{"compound": "Nb3 Sb2 Te5", "space_group": "I4̄3m, no. 217", "system": "W substituting for Nb (W_Nb), 1 in 12", "method": "HSE06 hybrid DFT", "calculated maximum gap around the Fermi energy [eV]": 1.147, "calculated highest occupied to lowest unoccupied eigenvalue gap [eV]": 0.000}
{"compound": "Ag1 F8 Ga1 Ni2", "space_group": "Cmmm, no. 65", "system": "neutral Ga-on-Ni antisite (Ga_Ni), 24-atom cell", "method": "r2SCAN meta-GGA", "remark": "doubtful", "calculated maximum gap around the Fermi energy [eV]": 1.085}
{"compound": "potassium germanium chloride", "space_group": "P1̄, no. 2", "method": "HSE06 hybrid DFT", "calculated maximum gap around the Fermi energy [eV]": 4.552, "calculated highest occupied to lowest unoccupied eigenvalue gap [eV]": 4.552}
{"compound": "PbFCl-type calcium hydride chloride", "space_group": "P4/nmm, no. 129", "system": "neutral Ca-site vacancy (V_Ca), 48-atom cell", "method": "HSE06 hybrid DFT", "remark": "doubtful: the run may have ended in a false, metastable or unconverged electronic or spin state", "calculated maximum gap around the Fermi energy [eV]": 3.908, "calculated highest occupied to lowest unoccupied eigenvalue gap [eV]": 0.000, "maximum local spin moment [μ_B]": 0.259}
{"compound": "WZ gallium arsenide", "system": "Bi substituting for As (Bi_As), 1 in 24", "method": "HSE06 hybrid DFT", "calculated maximum gap around the Fermi energy [eV]": 1.164, "calculated highest occupied to lowest unoccupied eigenvalue gap [eV]": 1.164, "lab value": "undoped GaAs (ZnS type, F-43m): band gap = 1.35 eV (298 K)"}
{"compound": "silica", "space_group": "Ibam, no. 72", "system": "H substituting for O (H_O) (site 1 of 2), 1 in 36", "method": "HSEsol", "calculated maximum gap around the Fermi energy [eV]": 3.860, "calculated highest occupied to lowest unoccupied eigenvalue gap [eV]": 2.657, "net spin magnetization integrated over the cell [μ_B]": 1, "maximum local spin moment [μ_B]": 0.132, "lab value": "undoped SiO2 (amorphous, fused silica): band gap = 8.9 eV"}
{"compound": "As1 Ga6 Sb5", "space_group": "R3, no. 146", "method": "HSE06 hybrid DFT", "calculated maximum gap around the Fermi energy [eV]": 0.505, "calculated highest occupied to lowest unoccupied eigenvalue gap [eV]": 0.505}
{"compound": "wolframite-type magnesium molybdate", "system": "Sc substituting for Mo (Sc_Mo), 1 in 4", "method": "HSE06 hybrid DFT", "calculated maximum gap around the Fermi energy [eV]": 2.224, "calculated highest occupied to lowest unoccupied eigenvalue gap [eV]": 2.224, "net spin magnetization integrated over the cell [μ_B]": 3, "maximum local spin moment [μ_B]": 0.832, "lab value": "MgMoO4 (C2/m): optical gap = 4.97 eV (the energy at which the edge's Urbach tails converge, from 100 to 500 K, by optical absorption, on a single crystal)"}
{"compound": "Na3 Nb1 S2 Se2", "space_group": "Fmm2, no. 42", "method": "HSE06 hybrid DFT", "calculated maximum gap around the Fermi energy [eV]": 2.333, "calculated highest occupied to lowest unoccupied eigenvalue gap [eV]": 2.333}
{"compound": "O9 Pb2 Sr1 Ti3", "space_group": "Pm, no. 6", "method": "r²SCAN50", "calculated maximum gap around the Fermi energy [eV]": 6.325, "calculated highest occupied to lowest unoccupied eigenvalue gap [eV]": 6.325}
{"compound": "As3 In7 Sb4", "space_group": "Cm, no. 8", "method": "CAM-B3LYP", "calculated maximum gap around the Fermi energy [eV]": 1.706, "calculated highest occupied to lowest unoccupied eigenvalue gap [eV]": 1.706}
{"compound": "Al1 In2 P3", "space_group": "Pm, no. 6", "system": "Ge substituting for Al (Ge_Al) (site 2 of 2), 1 in 4", "method": "DFT-LDA", "calculated maximum gap around the Fermi energy [eV]": 0.276, "calculated highest occupied to lowest unoccupied eigenvalue gap [eV]": 0.000}
{"compound": "chalcopyrite silver aluminum sulfide", "system": "O substituting for S (O_S), 1 in 16", "method": "r2SCAN meta-GGA", "calculated maximum gap around the Fermi energy [eV]": 2.257, "calculated highest occupied to lowest unoccupied eigenvalue gap [eV]": 2.257, "lab value": "undoped AgAlS2 (chalcopyrite, I-42d): band gap = 3.13 eV"}
{"compound": "N12 P6 S1 Zn4", "space_group": "I4̄3m, no. 217", "system": "Sn substituting for P (Sn_P), 1 in 12", "method": "DFT (PBEsol)", "calculated maximum gap around the Fermi energy [eV]": 3.770, "calculated highest occupied to lowest unoccupied eigenvalue gap [eV]": 0.000}
{"compound": "Ca1 S8 Sr1 Y4", "space_group": "R3m, no. 160", "method": "r²SCAN+rVV10", "calculated maximum gap around the Fermi energy [eV]": 2.813, "calculated highest occupied to lowest unoccupied eigenvalue gap [eV]": 2.813}
{"compound": "As1 Cs1 Zn1", "space_group": "C2/m, no. 12", "system": "P substituting for As (P_As), 1 in 12", "method": "HSE06 hybrid DFT", "calculated maximum gap around the Fermi energy [eV]": 1.693, "calculated highest occupied to lowest unoccupied eigenvalue gap [eV]": 1.693}